## α-USi₂
r2SCAN+rVV10, corrected for spin-orbit coupling results
E_form: -0.42 eV atom⁻¹
experimental value: formation enthalpy = -131 kJ/mol, or -0.451 eV/atom (direct-reaction calorimetry)

## hexagonal WC (space group P-6m2)
r2SCAN+rVV10, corrected for spin-orbit coupling results
E_form: -0.18 eV atom⁻¹
experimental value: formation enthalpy = -38.09 kJ/mol (298 K)

## tetragonal CeRhIn₅ (space group P4/mmm)
r2SCAN results
lattice parameter along the a axis: 4.686 Å
c-axis lattice parameter: 7.530 Å
experimental value: a = 4.638, c = 7.521 Å (tetragonal HoCoGa5-type, single crystal, 1.9 K, single-crystal neutron diffraction)

## Na2Ti2As2O (space group I4/mmm)
SCAN results
cell volume per atom: 17.8 Å^3/atom